DFT results

Formula; Space group; System; Theory; Remark; Result; measured
Bi; P63/mmc; -; PBE; doubtful: it includes the strain energy of another functional's geometry; ΔE relative to C2/m 82.77 meV per atom; -
trirutile CoTa2O6; -; -; RPBE; -; net spin moment 0.3 Bohr magnetons per atom; -
TaNbCo4; F-43m; -; MACE-MPA-0 (machine-learned potential); without LO-TO splitting; maximum zone-center phonon frequency (no LO-TO splitting) 324 cm^-1; -
AuBr; P42/ncm; +2.4% biaxial strain in the (001) plane, other dimensions held; PBE+D3(BJ); -; "hole effective mass m_h* harmonically averaged over directions 0.692 m0; ΔE vs. the undeformed cell 3.723 meV per atom; average of the two in-plane principal stresses (tension taken as positive) 0.871 GPa"; -
WMoO4; P-6m2; -; r²SCAN+D3(BJ)-ATM; -; electron effective mass m* 0.63 m0; -
In2Ga2SeTe3; Fmm2; biaxial ε_∥ = -1.5%, (100) plane; HSE06; -; calculated VBM–CBM gap 0.5 eV; -
TaNb3As2P2; Pmm2; under biaxial strain of -3.6% in the (001) plane, other dimensions fixed; r2SCAN; doubtful; DOS within ~0.2 eV of E_F 0.108 states/eV per atom; -
Ni2Cu13Sb12; C2; -; PBE; -; cell volume per atom 18 Å³ per atom; -
In8Te2Se3S3; P3m1; -1.6% uniaxial strain along [1-100]; PBE+D3(BJ); -; cell volume per atom 29 Å³ per atom; -
V2Mn3CoGa2; R3m; -; revTPSS; doubtful; net spin moment 0.2 Bohr magnetons per atom; -
IrBiS; Pmn21; -; r²SCAN+rVV10; doubtful: it includes the strain energy of another functional's geometry; E_form -0.3 eV atom⁻¹; -
antifluorite Mg2Pb; -; under 2 GPa pressure; GW (G0W0@PBE); -; calculated VBM–CBM gap 0.2 eV; -
InGaZnO4; R3m; biaxial ε_∥ = +0.8%, (0001) plane; r²SCAN+rVV10; -; cell volume per atom 12 Å³ per atom; -
W3MoSe5Te3; P3m1; -; LDA; doubtful; hole effective mass m_h* harmonically averaged over directions 1.104 m0; -
MoSSe; -; nanosheet, isotropic in-plane strain of -2%; PBEsol; without LO-TO splitting; maximum zone-center phonon frequency (no LO-TO splitting) 450 cm^-1; -
GeSi3; Cm; [100] axis strained by +1%, remaining dimensions unchanged; LDA; -; calculated VBM–CBM gap 0.4 eV; -
LiSnTeSe; R3m; -; PET-OMat-S (machine-learned potential); without LO-TO splitting; maximum zone-center phonon frequency (no LO-TO splitting) 232 cm^-1; -
Ca3ZnSe4; Pm-3m; -; PBEsol; -; cell volume per atom 24 Å³ per atom; -
CsAu3AsCl; P3m1; -; PET-MAD-S 1.6+D3(BJ) (machine-learned potential); doubtful: it relaxed to a cell whose proportions differ from the given one's by over 8%; C44 10.63 GPa; -
VFe5Sn2Ge2; Cm; -; r2SCAN; doubtful; net spin moment 1.0 Bohr magnetons per atom; -
Al4BiAs2Sb; R3m; -; r²SCAN+D4; -; cell volume per atom 26 Å³ per atom; -
rock-salt AgCl; Fm-3m; at 1 GPa; r²SCAN+D3(BJ); -; electron effective mass m* 0.28 m0; AgCl (Fm-3m) at ambient pressure: electron mass = 0.3988 m_e (cyclotron resonance)
Ni3Sn; R-3m; -; PBE; -; calculated VBM–CBM gap 0.0 eV; Ni3Sn (P63/mmc): band gap = 0 eV (a metal, no gap)
La2O2Te; I4/mmm; biaxial ε_∥ = +2%, (001) plane; PBE; -; perpendicular strain ε_⊥ along the (001) normal -1.508 %; -
Mn9InGa2; P-62m; -; PET-OMat-S (machine-learned potential); -; cell volume per atom 13 Å³ per atom; -
ScNiO3; R3; -; PET-OMat-S (machine-learned potential); -; "C11 185.8 GPa; C12 171.4 GPa; C13 91.62 GPa; C33 215.8 GPa; C44 -40.91 GPa"; -
MgZnO2; Cmmm; -0.8% biaxial strain in the (001) plane; PBE; -; cell volume per atom 13 Å³ per atom; -
In4GaP5; R3m; -; PBEsol; -; electron effective mass m* 0.06 m0; -
In8N7As; R3; -; GFN1-xTB (tight binding); doubtful: it relaxed to a cell whose proportions differ from the given one's by over 8%; "C44 23.91 GPa; ν_H 0.351; longitudinal sound velocity v_l (polycrystalline) 3.945 km s⁻¹; polycrystalline transverse sound velocity 1.891 km s⁻¹; Debye temperature from elastic constants 246.7 K"; -
HfZr2SiO8; Pmm2; -; PBE; -; hole effective mass m_h* harmonically averaged over directions 1.454 m0; -
sphalerite ZnTe; -; biaxial ε_∥ = +1.6%, (001) plane; PBEsol; -; "ΔE vs. the undeformed cell 2.710 meV per atom; average of the two in-plane principal stresses (tension taken as positive) 1.009 GPa"; -
orthorhombic perovskite BaTiO3; -; biaxial ε_∥ = +2%, (100) plane; GW (G0W0@PBE); -; calculated VBM–CBM gap 4.1 eV; unstrained BaTiO3 (perovskite): band gap = 3.4 eV (thermal gap (electron-hole ionisation enthalpy), extrapolated to 0 K)